| crystal | symmetry | system | theory | calculated minimum vertical band gap [eV] | measured |
|---|---|---|---|---|---|
| Pb2SnS3 | - | film, in (100) orientation,, t_film ≈ 8 Å, surface ∥ parent {110}_cubic, outermost Pb → Hg | vdW-DF3-opt1 | 0.456 | - |
| ordered Zr0.5Ti0.5SSe | P2/m | 2D form, 2-layer | HSE06+D3(BJ) | 0.693 | - |
| ordered SnS0.2Te0.8 | R-3m | (11-20) surface, 4.4 Å slab | r2SCAN | 1.115 | - |
| Cs2CeCl6 | P-3m1 | - | LDA | 1.922 | - |
| NaLiZnTe2 | P3m1 | (11-20) surface, 8.8 Å slab | MS-B86bl | 2.186 | - |
| NaLiZnSe2 | C2/m | - | HISS | 3.195 | - |
| SiO2 | P2_1/c | (001) surface, 12.3 Å slab | MS0 | 6.482 | bulk SiO2 (P42/mnm): optical gap 8.75 eV (single crystal, 290 K, optical absorption threshold) |
| orthorhombic BeSiN2 | Pna2_1 | - | r2SCAN | 5.971 | - |
| CuBiO3 | P2_1/c | - | PBEsol+U | 0.925 | - |
| Cs2UO4 | I4/mmm | (100) surface, 8.7 Å slab | PBEsol | 1.428 | - |
| Ag2GeS2Te | Imm2 | (100) surface, 6.2 Å slab | HISS | 1.901 | - |
| Rb2CdF2Cl2 | I4/mmm | (100) surface, 11.4 Å film | HSE06 | 5.047 | - |